Simulation summary

EAM (force field) run on Ni3PdCo2Fe2 (Pmm2) finished: cell volume per atom = 11.7 Å^3/atom
DFT (PBEsol) run on tetragonal CaTiO3 (I4/mcm) finished: cell volume per atom = 11.1 Å^3/atom [observed: volume = 11.76 Å³/atom (298 K, diffraction)]
LDA+SOC run on Re3MoS4Te4 (R3m), biaxially strained by -1.5% in the (0001) plane finished: D(E) averaged from about 0.4 eV below to about 0.4 eV above E_F = 0.242 states/eV per atom
HSE06 hybrid DFT run on beta-GaSe (P63/mmc) finished: calculated lowest direct band-gap energy E_dir = 1.748 eV [observed: smallest direct gap = 1.97 eV (powder, diffuse reflectance)]
DFT (PBE) run on BaSrZr2O6 (P4/mmm), -0.75% biaxial strain in the (001) plane finished: calculated lowest direct band-gap energy E_dir = 3.491 eV
DFT (PBE) run on ZnSiN2 (R-3m) finished: calculated lowest direct band-gap energy E_dir = 2.865 eV
MACE-MPA-0 (machine-learned potential) run on Pt3IrSi4 (I4mm) finished: bulk modulus K = 196 GPa
PBE+D3(BJ) run on AlB5P6 (Amm2) finished: D(E) averaged from about 0.4 eV below to about 0.4 eV above E_F = 0.065 states/eV per atom
r2SCAN meta-GGA run on ZnAg2GeH8 (P3m1) finished: cell volume per atom = 14.3 Å^3/atom
DFT (PBE) run on BiRuSc2O6 (R3) finished: E_form = -2.13 eV atom⁻¹
DFT-LDA run on HfZrN2 (Pmmn), [010] axis strained by -2.25%, remaining dimensions unchanged finished: D(E) averaged from about 0.2 eV below to about 0.2 eV above E_F = 0.247 states/eV per atom
DFT (PBEsol) run on ZrHfO4 (P-4m2), biaxially strained by -3% in the (001) plane finished: cell volume per atom = 10.5 Å^3/atom
MACE-MPA-0 (machine-learned potential) run on In4P2AsSb (P-4m2), external pressure of 2 GPa finished: cell volume per atom = 28.6 Å^3/atom
DFT (PBEsol) run on TiAl3-type Pd3In (I4/mmm), started as I4/mmm (form 2) finished: D(E) averaged from about 0.2 eV below to about 0.2 eV above E_F = 0.417 states/eV per atom, Fermi-surface average of v_F = 6.319 10⁵ m/s, isotropic shear modulus μ (Hill approximation) = 52.44 GPa, Hill-averaged Young's modulus = 142.9 GPa, second-order elastic constant C11 = 225.5 GPa, second-order elastic constant C12 = 128.3 GPa
SevenNet-0 (machine-learned potential) run on Zr2CaBaO6 (Amm2) finished: E_form = -3.22 eV atom⁻¹
DFT (PBE) run on 2H-AlN, biaxially strained by -1% in the (10-10) plane finished: lowest ω_opt(Γ) (< 0 if imaginary) = 236.7 1/cm, mean high-frequency relative permittivity = 4.515 [observed: unstrained AlN (P63mc): electronic permittivity = 4.6]
WC run on Ga2TlLa3Mg3 (P-6) finished: calculated band gap E_g = 0.00 eV
WC run on Co2Ta (Fd-3m) (remark: doubtful: the smearing may have much effect on the result) finished: magnetization M = 0.00 Bohr magnetons per atom
PBE0@PBE run on GeSi4 (Cm), biaxially strained by -0.5% in the (100) plane finished: calculated band gap E_g = 1.66 eV [observed: Si0.8Ge0.2 (alloy, amorphous): optical gap = 1.62 eV (film, hydrogenated (a-Si1-xGex:H), glow discharge)]
DFT (PBEsol) run on MgCd4O5 (Cm), -1% uniaxial strain along [010] finished: cell volume per atom = 15.1 Å^3/atom
DFT (PBEsol) run on ZnMg3Si4As8 (P1) finished: cell volume per atom = 23.0 Å^3/atom
r2SCAN meta-GGA run on LiNbO3-type SnZnO3 (R3c) finished: cell volume per atom = 11.2 Å^3/atom
r2SCAN meta-GGA run on CuAu-ordered GaAlAs2 (P-4m2), [100] axis strained by +1%, remaining dimensions unchanged finished: calculated lowest direct band-gap energy E_dir = 1.444 eV
Stillinger-Weber (force field) run on α-GaN, external pressure of 4 GPa finished: cell volume per atom = 11.3 Å^3/atom [observed: GaN (P63mc) at ambient pressure: volume = 11.52 Å³/atom (diffraction)]